Calculated properties

When TiAuIn [F-43m] (+1% biaxial strain in the (001) plane) is calculated with r²SCAN0, the calculated energy gap is 1.44 eV.

We ran GAM on Ni₂AuSn [No. 225] and found that its DOS near EF (about ±0.2 eV) is 0.569 states/eV per atom, its avg. Fermi velocity vF is 6.208 10⁵ m/s, its shear modulus (VRH average) is 49.96 GPa, its aggregate Young's modulus Y (VRH) is 132.9 GPa, its elastic stiffness c11 is 151.5 GPa and its elastic stiffness c12 is 119.9 GPa.

When NaLi2O3 [R32] is calculated with PBEsol, the volume is 10.1 Å³ per atom.

When LiNbOsSi [No. 216] is calculated with SevenNet-l3i5+D3(BJ) (machine-learned potential), the incompressibility is 383 GPa.

When LuCoIrGe₂ [No. 119] (-1.5% biaxial strain parallel to (001)) is calculated with r2SCAN (remark: without LO-TO splitting), the highest-frequency Γ mode without LO–TO splitting is 303 cm-1.

We ran optB88-vdW on CaRhGe₃ [No. 107] and found that its DOS near EF (about ±0.2 eV) is 0.350 states/eV per atom.

As measured, TiAg (P4/mmm) has a volume of 17.17 Å³/atom (diffraction). When B11 TiAg is calculated with HISS, the volume is 17.2 Å³ per atom.

When AuIn3 [Pmm2] is calculated with PBEsol, the frequency of the lowest Γ-point optical mode (negative values denote imaginary frequencies) is 10.66 cm-1.

When ordered Mg₀.₅Zn₀.₅Se₀.₂₅S₀.₇₅ [No. 5] is calculated with PET-OMAD-S (machine-learned potential), the formation energy per atom is -1.07 eV atom⁻¹.

We ran HSE06 on L12 ZrRh₃ (+1.2% biaxial strain parallel to (111)) and found that its frequency of the lowest Γ-point optical mode (negative values denote imaginary frequencies) is 154.4 cm-1.

We ran LDA on Sc₂SSe₂ [No. 71] (at a pressure of 1 GPa) and found that its volume is 21.0 Å³ per atom.

When TiSi₄TaC₆ [No. 156] ((101̄0) plane strained biaxially by +2.4%, remaining dimensions unchanged) is calculated with r2SCAN, the mean nearest-neighbor separation is 1.944 Å, the min. C–1NN distance is 1.898 Å and the first-shell C bond distance (max.) is 2.190 Å.

When WPd3In2 [P4/mmm] is calculated with HSE06, the volume is 16.5 Å³ per atom.

We ran HISS on NbPd₂Al [No. 123] (at a pressure of 2 GPa) and found that its frequency of the lowest Γ-point optical mode (negative values denote imaginary frequencies) is 120.0 cm-1.

When Cd3Mg2SeTe4 [I-4m2] is calculated with CAM-B3LYP, the calculated smallest direct gap is 4.295 eV.

When ordered In₀.₅Al₀.₅BP₂ [No. 25] is calculated with r²SCANh, the calculated energy gap is 1.18 eV.